Simulation summary

[HSE06 hybrid DFT] Ga6P2AsSb3 (P3m1), -1% biaxial strain in the (0001) plane: theoretical min. direct gap = 0.309 eV, energy difference ΔE with respect to the unstrained lattice = 2.540 meV atom⁻¹, avg. in-plane stress (+ = tension) = -1.489 GPa
[r2SCAN meta-GGA] Bi2Si2O7 (C2/m), +0.5% biaxial strain in the (001) plane: theoretical min. direct gap = 2.724 eV
[HSE06+D3] rhombohedral LaHAt2 (R3m): theoretical min. direct gap = 3.692 eV, G_Hill = 10.85 GPa, VRH Young's modulus = 26.98 GPa, single-crystal elastic constant C11 = 65.17 GPa, single-crystal elastic constant C12 = 15.62 GPa, single-crystal elastic constant C13 = 2.95 GPa
[TM] rhombohedral InTlF6 (R-3): theoretical min. direct gap = 2.990 eV
[MS1] brannerite-type ZnV2O6 (C2/m), -1.5% biaxial strain in the (010) plane: theoretical min. direct gap = 2.443 eV; vs measured: unstrained ZnV2O6 (C2/m): smallest direct gap = 2.6 eV (powder, diffuse reflectance)
[DD-r2SCANH] Pb2CPNIBr (Pm): theoretical min. direct gap = 2.989 eV
[HSE06 hybrid DFT] Ba2CaSe2F2 (P-4m2): theoretical min. direct gap = 3.744 eV
[HSE12] rhombohedral PbHfS3 (R-3): theoretical min. direct gap = 2.740 eV, median energy of optical transitions = 5.092 eV
[TPSSh] triclinic C6H12N4O8Ge (P-1): theoretical min. direct gap = 4.157 eV
[mTASK] orthorhombic PbCd4S5 (Imm2): theoretical min. direct gap = 3.298 eV
[HSE06 hybrid DFT] 3R-AgInO2, +2.4% shear strain between [11-20] and [0001]: theoretical min. direct gap = 2.520 eV; vs measured: unstrained AgInO2 (3-layer polytype, R-3m): smallest direct gap = 3.0 eV (powder, diffuse reflectance)
[HSE06 hybrid DFT] tetragonal ordered InAs0.2Sb0.8 (I-4): theoretical min. direct gap = 0.263 eV
[mBEEF] cubic KPN2 (Fd-3m): theoretical min. direct gap = 3.597 eV
[vdW-DF-cx] trigonal SrNb2Se6 (P-31m): theoretical min. direct gap = 0.561 eV
[GW (G₀W₀@r2SCAN)] tetragonal ordered AlAs0.2Sb0.8 (I-4): theoretical min. direct gap = 2.389 eV
[evGW0@r2SCAN] monoclinic TeAsI (C2/m): theoretical min. direct gap = 1.526 eV
[HSEsol] rhombohedral Mg4Zn3O7 (R-3m), at 8 GPa: theoretical min. direct gap = 4.444 eV
[HSE06 hybrid DFT] orthorhombic AlB4As5 (Imm2): theoretical min. direct gap = 1.267 eV
[B1WC] orthorhombic LiSb3O4Cl2 (Amm2): theoretical min. direct gap = 3.478 eV
[TASK] tetragonal Pb2Hg3Te5 (I-4m2): theoretical min. direct gap = 1.068 eV
[HSE06 hybrid DFT] cubic Rb3CoH6 (Fm-3m), -1.2% biaxial strain in the (111) plane: theoretical min. direct gap = 4.499 eV, median energy of optical transitions = 8.393 eV, energy difference ΔE with respect to the unstrained lattice = 0.674 meV atom⁻¹, avg. in-plane stress (+ = tension) = -0.528 GPa
[r2SCAN+D3(BJ)] HfS3 (Cmcm), +1% biaxial strain in the (010) plane: theoretical min. direct gap = 1.290 eV; vs measured: HfS3 (monoclinic ZrSe3-type, P21/m): smallest direct gap = 2.3 eV (nanostructure, UV-vis-NIR absorption)
[evGW@r2SCAN] hexagonal TlRbLa2O4 (P-6m2): theoretical min. direct gap = 3.732 eV
[non-SCC DFTB+LJ (tight binding)] triclinic C20H14N2 (P-1), at 3 GPa: theoretical min. direct gap = 1.957 eV